Computed values

β-tin selenide (No. 63) (pressure: 2 GPa) was studied in r²SCAN+rVV10, where its atomic volume equals 25 Å3/atom. As measured, SnSe (Fm-3m) at ambient pressure has a volume of 27.27 Å³/atom (diffraction).

N2 Ta1 W1 (No. 164) was studied in PBEsol, where its density of states within about 0.4 eV of the Fermi energy equals 0.358 states/eV per atom.